Computed values

FeO2 [P42/mnm] was studied in PBEsol (remark: not the ground state; doubtful), where its calculated band gap equals 0.00 eV.
2H-WTe2 (+0.8% biaxial strain in the (0001) plane) was studied in r²SCAN+rVV10, where its calculated band gap equals 0.94 eV. Experiment gives WTe2 (6-layer polytype, Pmn21) a band gap of 0.03 eV (film, doped, 2 layers, 10 K, ARPES).
Within RS-DDH, cubic GaN (-3% biaxial strain in the (110) plane) is found to have a calculated band gap of 3.23 eV. In the lab, unstrained GaN (zincblende, F-43m) shows a band gap of 3.3 eV (0 K).
CdCN2 [I-42d] (+0.75% biaxial strain in the (100) plane) was studied in GLLB-SC, where its calculated band gap equals 4.55 eV.
LaBrI2 [Cmcm] (-3% biaxial strain in the (010) plane) was studied in B3PW91, where its calculated band gap equals 3.41 eV.
PbSnSSe [R3m] (-2% biaxial strain in the (0001) plane) was studied in HSE06, where its calculated band gap equals 0.00 eV.
Within r²SCAN, CrRh intermetallic [Pmma] (at 6 GPa) is found to have a calculated band gap of 0.00 eV.
Within HSE06, PbV2O6 [P-31m] is found to have a calculated band gap of 1.29 eV. As measured, PbV2O6 (Pnma) has a band gap of 2.6 eV.
Within r²SCAN0, ordered Mg0.75Hg0.25Se [P-43m] (+2.4% biaxial strain in the (111) plane, other dimensions held) is found to have a calculated band gap of 2.93 eV.
Within LDA, PbGaAlSe4 (lead gallium aluminum selenide) [P4/nbm] (on the lattice of PbGaAlS4) is found to have a calculated band gap of 0.91 eV.
Mg2YN [R-3m] was studied in r²SCAN, where its calculated band gap equals 0.00 eV.
Within HSE06, ordered AlSnSe1.5S0.5 [Fmm2] (-4.5% uniaxial strain along [010], other dimensions held) is found to have a calculated band gap of 0.00 eV.